* Co2PdAl3 intermetallic (P4/mmm), neutral missing Co atom (VCo), 24-atom cell, from the pure elements: HSE06 (remark: doubtful: it includes the strain energy of another functional's geometry) defect formation energy 1.34 eV
* Nb5Mo4Ru intermetallic (P4/mmm): SevenNet-l3i5 (machine-learned potential) (remark: without LO-TO splitting) highest Γ-point phonon frequency 209 cm^-1
* NaPrS2 (sodium praseodymium sulfide) (R-3m): PBEsol atomic volume 23.5 A^3/atom
* PtTeSe4 (C2/m), 2D slab, 1 layer: rVV10 ionization potential (IP) 5.32 eV
* CoB2SnO6 (R-3), Bi substituting for Sn, 1 in 4: r2SCAN+rVV10 substitutional energy 2.47 eV
* Fe4PdPtB4 (iron palladium platinum boride) (P4/m): r²SCAN electronic DOS in a window of about ±0.4 eV centered on the Fermi energy 0.559 states/eV per atom, spin polarization around the Fermi energy -43.66 %, Hill shear modulus 105.8 GPa, Young's modulus (Voigt–Reuss–Hill average) 272.6 GPa, maximum site-projected spin moment 2.649 μ_B, mixing enthalpy with respect to P4/mbm Fe2PdB2 and P4/mbm Fe2PtB2 1.796 meV/atom
* NiAs-type BaO (P63/mmc), Rb substituting for Ba, 1 in 18: HSE06 substitutional energy 4.51 eV
* CsCuSe (cesium copper selenide) (Cmcm), (100) surface plane, 8.2 Å film: PBEsol EA 2.59 eV
* RuRh2Pd intermetallic (R-3m): r²SCAN a 2.697 Å, c-axis length 26.57 Å, density ρ 12.30 g/cm³, mean NN distance 2.652 Å, min. internuclear distance 2.637 Å
* AlIn intermetallic (Pmma): HSE03 electronic DOS in a window of about ±0.4 eV centered on the Fermi energy 0.431 states/eV per atom
* CdHg3S2Se2 (Amm2): LDA (remark: doubtful: it includes the strain energy of another functional's geometry) E_f -0.28 eV/atom
* CaCu2GeSe4 (I-42m): PBEsol lowest ω_opt(Γ) (< 0 if imaginary) 24.14 cm^-1
* Fe3Sn intermetallic (P63/mmc): PBEsol electronic DOS in a window of about ±0.4 eV centered on the Fermi energy 0.763 states/eV per atom, spin polarization around the Fermi energy -24.51 %, maximum site-projected spin moment 2.239 μ_B [experiment: ordered moment = 2.27 μB (single crystal, for Fe, 2 K, SQUID saturation magnetisation per Fe)]
* LiSc2NbO6 (lithium scandium niobium oxide) (R3), Co-on-Li substitution (CoLi), 1 in 4: HSE06 a 5.273 Å, c-axis length 14.39 Å, average of the 3 shortest interatomic distances from the doping site 2.202 Å, change in average atomic volume -0.103 %
* Cr9Li2Si16 (chromium lithium silicide) (P1), close pair: GAM (remark: doubtful: it includes the strain energy of another functional's geometry) E(pair) − E(isolated defects) 0.189 eV
* SrCoSeO6 (P312), (11-20) surface plane, 4.9 Å film: HISS calculated band gap 3.81 eV
* Ag3GaBi3S8 (silver gallium bismuth sulfide) (R-3m), neutral O at an interstitial site (O_i), 30-atom cell, from the pure elements: PBEsol defect formation energy -0.70 eV
* HfTiN2Se (C2/m): r2SCAN-L (remark: doubtful: it includes the strain energy of another functional's geometry) E_f -1.64 eV/atom
* Zr4N (zirconium nitride), thin film exposing the (110) face, about 11 Å thick, with Ti for the outermost Zr: HSEsol maximum site-projected spin moment 0.942 μ_B
* Cd3HgSe4 (cadmium mercury selenide) (Pmn21), As-on-Se substitution (AsSe) (site 1 of 3), 1 in 16: r2SCAN+D3(BJ) (remark: doubtful: it includes the strain energy of another functional's geometry) substitutional energy 2.06 eV
* VCdI4 (vanadium cadmium iodide), neutral missing vanadium atom (Va_V) in a sheet, 36-atom cell, from the pure elements: MACE-MPA-0 (machine-learned potential) defect formation energy 0.11 eV
* CaPtH4 (Immm): r²SCAN E_f -0.56 eV/atom
* MoNiAs (molybdenum nickel arsenide) (P-62m), Pb-on-As substitution (PbAs) (3-fold site), 1 in 9: HSE06 substitutional energy 2.99 eV
* A15 Cr3Pt: OFR2 electronic DOS in a window of about ±0.4 eV centered on the Fermi energy 1.378 states/eV per atom